Task: estimate the PBEsol result for C1 Cd1 Zn1 Zr4 (P-1).
Answer: volume 18.5 Å³/atom

Task: estimate the GFN1-xTB (tight binding) result for N2 Ti1 V1 (R-3m).
Answer: volume 8.4 Å³/atom

Task: estimate the r2SCAN result for Hf1 P2 Sc1 (R-3m).
Answer: volume 18.2 Å³/atom

Q: What does PBEsol give for chalcopyrite AgAlS2 (I-42d)?
A: The volume is 20.7 Å³/atom.
Experimentally, it has a volume of 20.80 Å³/atom (diffraction).

Q: What does PET-OMAD-S (machine-learned potential) give for BaRu2BiP (I4mm)?
A: The volume is 22.4 Å³/atom.

Q: What does LDA give for C8H7BrO2Ru (P-1) (remark: doubtful: the cell isn't fully relaxed)?
A: The volume is 10.9 Å³/atom.
As measured, it has a volume of 12.71 Å³/atom (298 K, diffraction).

Task: estimate the SevenNet-l3i5+D3(BJ) (machine-learned potential) result for C4H10N2O2 (Pnma) (-0.8% biaxial strain in the (100) plane).
Answer: volume 9.6 Å³/atom
Measurements on unstrained C4H10N2O2 (Pnma) find a volume of 10.03 Å³/atom (293 K, diffraction).

Q: What does PET-OMat-S (machine-learned potential) give for Au2 In1 Sb1 (Pm) (remark: doubtful: it relaxed to a cell whose proportions differ from the given one's by over 8%)?
A: The volume is 22.8 Å³/atom.

Task: estimate the optB88-vdW result for Hf3ZrS5Te3 (P3m1).
Answer: volume 25.7 Å³/atom

Task: estimate the PET-OMat-S (machine-learned potential) result for Co2 Si2 Zr1 (I4/mmm) (uniaxial strain ε = -1% along [100]).
Answer: volume 13.5 Å³/atom

Q: What does MEAM (force field) give for PtCu (Pm-3m)?
A: The volume is 12.9 Å³/atom.

Task: estimate the PET-OMat-S (machine-learned potential) result for Al6 Co5 Pt1 (Cmmm) (at p = 4 GPa).
Answer: volume 11.9 Å³/atom

Q: What does MS1 give for Al3 Se2 (R-3m)?
A: The volume is 19.7 Å³/atom.

Q: What does rVV10 give for Ag2 S3 (R-3m) (at p = 2.5 GPa)?
A: The volume is 18.3 Å³/atom.

Q: What does PBEsol give for Bi2 Lu3 P1 (P-3m1)?
A: The volume is 25.6 Å³/atom.

Q: What does r2SCAN give for Ag1 P1 S2 (P4mm)?
A: The volume is 18.7 Å³/atom.